First-principles data

Crystal  Symmetry  Case  Theory  Cell volume per atom [Å³/atom]  experiment
InGa3Sb2P6  P-4m2, no. 115  -  PET-OMAD-S (machine-learned potential)  23.8  -
GeCSi6  Cm  -2.4% biaxial strain in the (100) plane  optB88-vdW  18.2  -
Ru4Ge3Si  R3  -  DFT (PBEsol)  13.8  -
Co2Pd  I4/mmm, no. 139  -  MACE-MPA-0 (machine-learned potential)  12.6  -
ScTa  Pmmn, no. 59  -  CHGNet 0.3.0 (machine-learned potential)  20.5  -
Ru3Co2Cu  Pm, no. 6  -3% uniaxial strain along [010]  DFT (PBE)  12.5  -
In3GaAlSb5  Cm  +1% uniaxial strain along [100]  PET-MAD-S 1.6+D3(BJ) (machine-learned potential)  32.2  -
InSb  Pmmn  -  DFT-LDA  26.5  InSb (F-43m): volume 33.98 Å³/atom (diffraction)
hexagonal Mg2Ni  P6222, no. 180  -1% uniaxial strain along [0001]  PET-OMat-S (machine-learned potential)  16.9  unstrained Mg2Ni (P6222): volume 17.25 Å³/atom (diffraction)
cubic SrTiO3  Pm-3m  +2% uniaxial strain along [110]  r2SCAN+rVV10  12.0  unstrained SrTiO3 (Pm-3m): volume 11.85 Å³/atom (diffraction)
aluminum nitride  -  -0.8% biaxial strain in the (10-10) plane  DFT (PBE)  10.6  unstrained AlN (P63mc): volume 10.43 Å³/atom (diffraction)
Ti2CuAl3  Cm, no. 8  +1.5% biaxial strain in the (010) plane  EAM (force field)  16.5  -
CuSiO3  Pmn21  at 2 GPa  PBE+D3(BJ)  11.5  CuSiO3 (R-3) at ambient pressure: volume 15.50 Å³/atom (diffraction)
Li4BaMgSi2  Pmm2  -1.2% biaxial strain in the (100) plane  DFT (PBEsol)  20.1  -
yttrium niobate  P-4m2, no. 115  -  DFT (PBEsol)  11.3  YNbO4 (C2/c): volume 12.22 Å³/atom (diffraction)
ordered Sn0.5Si0.5O2  Cmmm, no. 65  +1.2% biaxial strain in the (010) plane  revTPSS  10.3  -
CoVO4  Cmmm, no. 65  -  PET-OMat-S (machine-learned potential)  9.5  -
W3Al  Immm, no. 71  -  r2SCAN+rVV10  15.5  -
Fe3AlO6  R3, no. 146  -0.8% uniaxial strain along [0001]  rigid-ion Morse (force field)  9.1  -
MnCoPt3Ni3  P-4m2  -2.25% biaxial strain in the (001) plane  PET-OMat-S (machine-learned potential)  12.7  -
tetragonal LaC2  I4/mmm  +1.6% uniaxial strain along [001]  DFT (PBE)  17.3  unstrained LaC2 (I4/mmm): volume 16.95 Å³/atom (diffraction)
FeNi3Si2  P-3m1, no. 164  -  DFT (PBE)  11.0  -
ordered W0.5Mo0.5S2  P-3m1, no. 164  -  DFT-LDA  16.8  -
Fe2NO5  I41/amd, no. 141  -  CHGNet 0.3.0 (machine-learned potential)  10.7  -